First-principles data

compound; space group; system; functional; remark; calculated bandgap energy [eV]; experimental value
Sc2AlN3; Immm; -; mTASK; -; 1.46; -
LaAu5F8; I-4m2; -; HSE; -; 1.66; -
Au6In; P4/mmm, No. 123; -; LDA (VWN); -; 0.00; -
Na2Fe2OTe2; I4/mmm; -; HSE; doubtful; 1.30; -
tin telluride (SnTe); R-3m, No. 166; -; r²SCAN+SOC; -; 0.00; SnTe (Fm-3m): band gap = 0.2 eV
ZnCdSe2; Pmc21; -; HSE; -; 1.83; ZnCdSe2 (alloy, F-43m): band gap = 2.1 eV (experimental value quoted from Adachi's 2009 compilation)
K2CdTe2; Ibam; -; GGA-PBEsol; -; 1.84; -
ordered LiCl0.5Br0.5; P-4m2, No. 115; at 0.5 GPa; HSE; -; 6.37; -
K4SiCN4; C2/m; -; DD-r²SCANH; -; 3.99; -
cubic mercury telluride; F-43m, No. 216; at 8 GPa; BLYP; -; 0.00; HgTe (zincblende, F-43m) at ambient pressure: band gap = 0.0 eV (298 K, zero-gap, direct)
GeTiO4; Cmmm, No. 65; lattice fixed to that of GeSiO4; LDA+U; -; 1.79; -
HfPt2Ga; P63/mmc, No. 194; ε_biax = +1.5% in the (11-20) plane, all other strains zero; GGA-PBEsol; -; 0.00; -